## CsRbGeBr3Cl (No. 107)
PET-MAD-S 1.6 (machine-learned potential) results
formation energy per atom: -1.58 eV atom⁻¹

## In3AlP3Sb (No. 160)
AM05 results
formation energy per atom: -0.15 eV atom⁻¹

## Li2Mg2SbBi (No. 99)
DFT-HSE06 results
formation energy per atom: -0.53 eV atom⁻¹

## MgSc2HfO6 (No. 148)
r2SCAN+D3(BJ)-ATM results
formation energy per atom: -3.59 eV atom⁻¹

## MnTe2 (No. 194)
SCAN results
remark: not the ground state; doubtful: it includes the strain energy of another functional's geometry
formation energy per atom: -0.28 eV atom⁻¹
observed: MnTe2 (Pa-3): formation enthalpy -0.431 eV per atom (at 298 K, from electromotive forces at 300–450 K)

## BeZnS2 (No. 8)
SG4 results
remark: doubtful: it includes the strain energy of another functional's geometry
formation energy per atom: -0.86 eV atom⁻¹

## K2SnH6 (No. 164)
DFT (LDA) results
formation energy per atom: -0.12 eV atom⁻¹

## SrCaWMoO8 (No. 82)
DFT-r2SCAN results
formation energy per atom: -2.82 eV atom⁻¹

## HfReSe2Te2 (P-6m2)
rVV10 results
formation energy per atom: -0.24 eV atom⁻¹

## AuSiAs (No. 160)
RPA@r2SCAN results
formation energy per atom: -0.04 eV atom⁻¹

## BaZn2SnGe (No. 44)
PET-MAD-S 1.6 (machine-learned potential) results
formation energy per atom: -0.38 eV atom⁻¹

## Ti4Co2Al5Ga (No. 139)
PET-OMat-S (machine-learned potential) results
formation energy per atom: -0.48 eV atom⁻¹

## ordered AlP0.8Sb0.2 (No. 160)
mBEEF results
remark: doubtful: it includes the strain energy of another functional's geometry
formation energy per atom: -0.62 eV atom⁻¹

## NbTa3CN3 (No. 156)
DFT-r2SCAN results
formation energy per atom: -1.09 eV atom⁻¹

## Al5NAs2PSb (No. 8)
DFT-PBEsol results
formation energy per atom: -0.43 eV atom⁻¹

## Ca2RhPt3 (R-3m)
SCAN+rVV10 results
formation energy per atom: -1.00 eV atom⁻¹